In the lab, ZnTiO3 (R-3) shows a formation enthalpy of -309.1 kcal/mol (298 K).
Q: What does PW91 give for ZnTiO3 (space group #12)?
A: The enthalpy of formation is -2.44 eV per atom.

Q: What does DFT (r2SCAN) give for a neutral missing Pd atom (site 2 of 2) in Pd3Cu (space group #139) (32-atom supercell) (remark: doubtful)?
A: The average DOS within approximately ±0.4 eV of the Fermi level is 0.943 states/eV per atom.

Task: estimate the DFT-PBE result for the Na2BrF (110) surface (space group #123) (film thickness 14.0 Å).
Answer: IP 6.43 eV

Task: estimate the hybrid DFT (HSE06) result for the PbSn2SSe2 (10-10) surface (space group #164) (film thickness 10.9 Å) (remark: doubtful: the step to a band edge, which was taken from another method's bands, may not hold here).
Answer: IP 4.86 eV

Q: What does DFT (LDA) give for a 2D sheet of BiSb7S6Se6 (remark: doubtful)?
A: The IP is 5.57 eV.

Task: estimate the DFT-PBEsol result for the (0001) surface of covellite CuS (space group P63/mmc) (13.5 Å film).
Answer: average DOS within approximately ±0.2 eV of the Fermi level 0.222 states/eV per atom

In experiments on Hf0.5Ti0.5O2 (orthorhombic, Pbcn), the optical gap is 3.42 eV (film, annealed, indirect allowed transition, XPS Hf:Ti 0.38:0.62, optical absorption).
Task: estimate the HSEsol result for ordered Hf0.5Ti0.5O2 (space group #12).
Answer: calculated maximum gap around the Fermi energy 5.093 eV and calculated HOMO-LUMO gap 5.093 eV

Task: estimate the PET-OMat-S (machine-learned potential) result for Cs4PBr (space group R-3m) (remark: without LO-TO splitting).
Answer: highest Γ-point phonon frequency 173 cm-1

Task: estimate the DFT (r2SCAN) result for Rb5Ca2As3 (space group I4/mmm).
Answer: calculated band gap Eg 0.46 eV

Q: What does PBE+D3(BJ) give for a sheet of Sn2SeSTe2?
A: The average DOS within approximately ±0.4 eV of the Fermi level is 0.287 states/eV per atom and the alloy formation energy referenced to the corresponding SnSeTe and SnSTe sheets is 1.128 meV per atom.

In the lab, Au (fcc, Fm-3m) shows a mean surface energy of 1.4 J/m².
Task: estimate the DFT-PBE result for the fcc Au (001) surface (film thickness 10.4 Å).
Answer: surface energy γ 0.89 J/m2

Task: estimate the DFT-PBEsol result for BaPbS2 (space group #166).
Answer: bulk elastic modulus 53 GPa

In experiments on GaTe (C2/m), the volume is 29.94 Å³/atom (diffraction).
Task: estimate the PBE+D3(BJ) result for hexagonal GaTe (space group P63/mmc).
Answer: volume per atom 29.9 Å³ per atom

Measurements on MgO (Fm-3m) find an electron affinity of 1.2 eV.
Task: estimate the hybrid DFT (HSE06) result for the wurtzite MgO (11-20) surface (space group #186) (film thickness 13.2 Å).
Answer: EA 2.04 eV

In experiments on WSi2 (hexagonal, P6222), the band gap is 0.4 eV (film, resistivity vs temperature).
Q: What does hybrid DFT (HSE06) give for the C40 WSi2 (0001) surface (film thickness 6.6 Å)?
A: The calculated band gap Eg is 0.00 eV.

Q: What does DFT (r2SCAN) give for the ScZnAlO4 (11-20) surface (space group #160) (film thickness 6.4 Å)?
A: The calculated band gap Eg is 3.73 eV.

Task: estimate the r2SCAN+D4 result for Bi3SbTe6 (space group Cm).
Answer: harmonic average of the effective mass of holes over crystal directions 0.050 mₑ

Q: What does DFT-PBEsol give for ordered Ta0.25Nb0.75AsP (space group #8)?
A: The enthalpy of formation is -0.67 eV per atom.

Q: What does DFT-PBE give for the ordered W0.5Mo0.5N (11-20) surface (space group #156) (film thickness 8.7 Å)?
A: The work function φ is 3.99 eV.

Q: What does DFT (r2SCAN) give for the ZnNiTe2 (10-10) surface (space group #164) (film thickness 7.3 Å) (remark: doubtful: it includes the strain energy of another functional's geometry)?
A: The surface energy γ is 0.18 J/m2.

Task: estimate the DFT-PBEsol result for the RuCoNi (001) surface (space group #11) (film thickness 12.3 Å).
Answer: ⟨dNN⟩ 2.472 Å, extent of the slab's atomic coordinates along the surface normal 10.19 Å and smallest interatomic separation 2.445 Å

Measurements on CoGa (Pm-3m) find a volume of 11.92 Å³/atom (diffraction).
Task: estimate the PET-OMat-S (machine-learned potential) result for CsCl-type CoGa.
Answer: volume per atom 12.0 Å³ per atom

Task: estimate the DFT (LDA) result for the AgCuAl (100) surface (space group #44) (film thickness 4.5 Å).
Answer: work function φ 4.55 eV

Task: estimate the RPBE result for the ordered Mg0.25Zn0.75S (11-20) surface (space group #156) (film thickness 9.6 Å).
Answer: EA 2.85 eV

Task: estimate the optB88-vdW result for a (111) slab of CoSi2 (~9 Å thick, outermost Si replaced by V).
Answer: work function φ 2.84 eV

Task: estimate the DFT-PBE result for the TiWMoNi (110) surface (space group #216) (film thickness 8.7 Å).
Answer: calculated band gap Eg 0.00 eV

Task: estimate the DFT-PBEsol result for a Cd dopant on a Ga site (site 3 of 3) in InGa3Al2Sb6 (space group #156) (substitution level 1/9).
Answer: calculated HOMO-LUMO gap 0.000 eV

Q: What does PBE+D3(BJ) give for ordered BiSbSe1.5Te1.5 (space group #8)?
A: The lattice constant a is 19.59 Å, the cell parameter along the b axis is 4.207 Å, the c lattice constant is 7.282 Å, the density is 7.146 g/cc, the ⟨dNN⟩ is 2.938 Å and the β angle of the conventional unit cell is 97.15 deg.

In the lab, bulk NiSi (Pnma) shows a band gap of 0 eV (metallic, no gap).
Q: What does vdW-DF-C09 give for the NiSi (100) surface (space group #59) (film thickness 8.9 Å)?
A: The calculated band gap Eg is 0.00 eV.

Measurements on Ca3P2O8 (phase not stated) find a formation enthalpy of -4125 kJ/mol (298 K).
Q: What does revTPSS give for tuite (Ca3P2O8)?
A: The enthalpy of formation is -2.90 eV per atom.

Q: What does DFT (LDA) give for a 2D sheet of ScSbSe2Te (space group #160) (layer number N = 1) (remark: doubtful)?
A: The IP is 6.22 eV.

Task: estimate the HSE06@PBE result for a C dopant on a N site in wurtzite AlN (substitution level 1/18) (remark: doubtful).
Answer: total spin moment per cell 1 μ_B